Computed values

hybrid DFT (HSE06) predicts that S<sub>O</sub> (site 1 of 2) in CdBi<sub>2</sub>PbO<sub>6</sub> (space group R3) (1 in 24) has a calculated max. energy gap near E<sub>F</sub> of 2.499 eV and a calculated ε(lowest unoccupied) − ε(highest occupied) of 2.499 eV.

hybrid DFT (HSE06) predicts that A-type La<sub>2</sub>O<sub>3</sub> has a calculated max. energy gap near E<sub>F</sub> of 5.316 eV and a calculated ε(lowest unoccupied) − ε(highest occupied) of 5.316 eV. Experiment gives it a band gap of 5.4 eV (single crystal, optical absorption edge).

hybrid DFT (HSE06) predicts that a neutral Li interstitial in BaOsTeO6 (space group P312) (27-atom cell) has a calculated max. energy gap near E<sub>F</sub> of 1.161 eV, a calculated ε(lowest unoccupied) − ε(highest occupied) of 0.000 eV, a total magnetic moment per cell of 5 μ_B and a maximum spin magnetic moment on a single atom of 1.402 μ_B.

hybrid DFT (HSE06) gives MgGaAlO4 (space group C2/m) a calculated max. energy gap near E<sub>F</sub> of 5.626 eV and a calculated ε(lowest unoccupied) − ε(highest occupied) of 5.626 eV.